Simulation summary

2H-Ag, shear strain of +6.75% between the [0001] and [11-20] directions; PET-OMat-S (machine-learned potential); energy relative to the unstrained cell 5.949 meV/atom; shear stress 1.554 GPa
ZrS in P-62m; GGA-PBEsol (remark: without LO-TO splitting); highest zone-center phonon 379 cm-1
YIn2Ga2N5 in Imm2; GGA-PBEsol (remark: without LO-TO splitting); highest zone-center phonon 634 cm-1
titanite-type CaSi2O5 in C2/c; SevenNet-l3i5 (machine-learned potential); volume 10.4 Å³/atom [experiment: volume 10.00 Å³/atom (diffraction)]
TiS in P63/mmc, -2.4% uniaxial strain along [1-100]; GGA-PBEsol; lowest optical phonon at the zone centre (negative if imaginary) 253.8 cm⁻¹
MgFe2O3 in C2/m; r²SCAN (remark: not the ground state); shortest distance from Fe to its first shell of neighbours 2.131 Å; longest distance from Fe to its first shell of neighbours 2.163 Å
TiW4 in R-3m, lattice parameters set to TiTa4 values; HSE (remark: without LO-TO splitting); highest zone-center phonon 235 cm-1
TiOsGa2 in F-43m; r²SCAN; formation energy -0.26 eV/atom
ordered Ga0.5Al0.5Te0.125Se0.875 in P3m1, +2% [11-20] uniaxial strain; DD-RSH-CAM+SOC; calculated smallest direct gap 1.826 eV
full-Heusler Ba2AuSb; r²SCAN; volume 35.3 Å³/atom
TaNi5 in F-43m, -2.4% [111] uniaxial strain; PET-MAD-S 1.6 (machine-learned potential) (remark: without LO-TO splitting); highest zone-center phonon 468 cm-1
BaCuSn2Ge in I4mm; SevenNet-0 (machine-learned potential); bulk modulus 50 GPa
NbW3CN3 in Amm2; GGA-PBEsol; volume 10.3 Å³/atom
Zr3N2 in R3m; PET-MAD-S 1.6 (machine-learned potential); volume 14.8 Å³/atom
Sn6STe5 in C2/m; MACE-MPA-0 (machine-learned potential); volume 31.4 Å³/atom
Nb4W3Mo2 in P-3m1; MACE-MPA-0 (machine-learned potential); lowest optical phonon at the zone centre (negative if imaginary) 110.2 cm⁻¹
Sr2Au2ZnSi5 in Amm2; vdW-DF; formation energy -0.30 eV/atom
Ga2Al4PNAs4 in Cm, shear strain of +4.5% between the [001] and [010] directions; GFN1-xTB (tight binding) (remark: without LO-TO splitting); highest zone-center phonon 457 cm-1
Au2SnSb in R-3m; optB88-vdW; formation energy -0.01 eV/atom
InB4NAs4 in R3m, biaxial ε_∥ = -2.4%, (10-10) plane; vdW-DF2; volume 14.8 Å³/atom
BaAl2S2Se2 in Cccm; r2SCAN+rVV10 (remark: doubtful: it includes the strain energy of another functional's geometry); formation energy -1.65 eV/atom
A15 Ta3Au; MACE-MPA-0 (machine-learned potential); lowest optical phonon at the zone centre (negative if imaginary) 52.90 cm⁻¹
ordered Cs1.5K0.5AuAs0.5P0.5 in Pm; PET-MAD-S 1.6 (machine-learned potential); formation energy -0.58 eV/atom
ordered GeS0.2Se0.4Te0.4 in R3m; PET-OMAD-S (machine-learned potential); volume 23.0 Å³/atom
BeS in P-3m1, biaxial ε_∥ = -3%, (0001) plane; HSE06+D3; lowest optical phonon at the zone centre (negative if imaginary) 176.8 cm⁻¹
Ba2ScAsS5O in I4mm; GGA-PBEsol; formation energy -1.48 eV/atom
GeSiC in P3m1, at a pressure of 3 GPa; HSE; volume 13.7 Å³/atom
In2NP in Pmc2_1; r2SCAN+SOC (remark: doubtful: it includes the strain energy of another functional's geometry); formation energy -0.13 eV/atom
ordered Ge0.6Si0.4 in R-3m, biaxial ε_∥ = +3%, (0001) plane; r²SCAN; lattice constant a 4.059 Å; lattice constant c 47.78 Å; density 4.005 g/cm³; mean distance to the nearest neighbour 2.418 Å; shortest distance from Ge to its first shell of neighbours 2.401 Å; longest distance from Ge to its first shell of neighbours 2.478 Å
InMnO3 in P6_3/mmc, at a pressure of 3 GPa; GGA-PBEsol; density of states within about 0.2 eV of the Fermi level 0.156 states/eV per atom; spin polarisation near the Fermi level -25.01 %; largest spin moment on one atom 3.089 μB [experiment: InMnO3 (hexagonal manganite, P63cm) at ambient pressure: ordered moment 3.25 μB (for Mn, 1.5 K, neutron powder diffraction)]
NaSc2NbO6 in R3; r²SCAN (remark: doubtful: two programs disagree under PBEsol); electron effective mass 2.63 m_e
YNbSe4 in C2/c, under biaxial strain of +2% in the (010) plane, other dimensions fixed; GGA-PBEsol (remark: without LO-TO splitting); highest zone-center phonon 265 cm-1